Computed values

rev-vdW-DF2 run on MnSe₅F in P1 finished: formation energy = -0.4 eV per atom
rev-vdW-DF2 run on Mo₃VS₈ in P6̄m2, -0.75% biaxial strain in the (0001) plane finished: volume = 17 Å³/atom
DFT (LDA) run on InGaN₂ in P3̄m1, on the lattice of InAlN2 finished: calculated E_gap = 0.7 eV; vs measured: In0.5Ga0.5N (alloy, wurtzite, P63mc): band gap = 1.75 eV (film, 295 K, optical absorption)
TM run on NbVBr₆ in Fm3̄m finished: magnetization M = 0.2 μ_B/atom